crystal	space group	system	method	remark	result	expt.
YMn4Ni5In2	P4/mbm	-	GGA-PBE	-	lattice constant a 8.343 Å; lattice constant c 5.152 Å	-
RuNi2Cd	Fm-3m, No. 225	-	GGA-PBE	-	net moment 0.60 μB per atom	-
Zn2AsI	P-6m2, No. 187	at 1 GPa	GGA-PBEsol	-	density of states at the Fermi level 0.203 states/eV per atom; mean Fermi velocity 6.039 10⁵ m/s	-
NiHgF3	Pm-3m, No. 221	no spin	GGA-PBEsol	doubtful	density of states within about 0.4 eV of the Fermi level 0.753 states/eV per atom; energy relative to the ferromagnetic start 199.1 meV per Ni atom	-
tetragonal ZrOS	P4/nmm, No. 129	-1.5% biaxial strain in the (001) plane	LDA	-	volume 12.9 Å³ per atom	unstrained ZrOS (P213): volume = 15.40 Å³/atom (diffraction)
h-BN	P63/mmc, No. 194	-1.5% uniaxial strain along [1-100]	LDA	doubtful	hole mass (harmonic mean over directions) 1.091 m_e	-
alpha-LiAlO2	R-3m, No. 166	+1.5% biaxial strain in the (0001) plane	PBE+D4	-	hole mass (harmonic mean over directions) 1.761 m_e; energy relative to the unstrained cell 5.410 meV/atom; mean in-plane stress, positive in tension 6.914 GPa	-
Sc4AlGaN6	C2/m, No. 12	+2.4% biaxial strain in the (001) plane	GGA-PBEsol	-	volume 10.9 Å³ per atom	-
RuCoNi2Si8	Cmmm, No. 65	-	RPBE	-	density of states within about 0.4 eV of the Fermi level 0.281 states/eV per atom	-
LaScO3	P3m1, No. 156	at 6 GPa	MACE-MPA-0 (machine-learned potential)	-	volume 13.5 Å³ per atom	LaScO3 (Pnma) at ambient pressure: volume = 13.31 Å³/atom (diffraction)
zinc-blende GaP	F-43m	+2% biaxial strain in the (110) plane	GLLB-SC	-	hole mass (harmonic mean over directions) 0.239 m_e	unstrained GaP (F-43m): hole mass = 0.6 m_e (single value)
ScSbSeTe2	-	isolated sheet, +2.4% biaxial strain in its plane	GGA-PBEsol	doubtful	ionization potential 5.83 eV	-
NiMoAl10	P312	-1.5% biaxial strain in the (0001) plane	PET-MAD-S 1.6 (machine-learned potential)	-	volume 14.4 Å³ per atom	-
ordered TiNb0.5Ta0.5Si2	Pmmm, No. 47	+0.8% biaxial strain in the (010) plane	rSCAN	doubtful: the k-mesh, or the interpolation on it, may be too coarse	density of states within about 0.2 eV of the Fermi level 0.471 states/eV per atom	-
AgIn	P-6m2, No. 187	-1% uniaxial strain along [11-20]	GGA-PBEsol	-	volume 19.9 Å³ per atom	-
LiVNCl	P-6m2, No. 187	-	LDA	-	density of states within about 0.2 eV of the Fermi level 0.575 states/eV per atom; spin polarisation near the Fermi level -0.70 %; largest spin moment on one atom 0.507 μB	-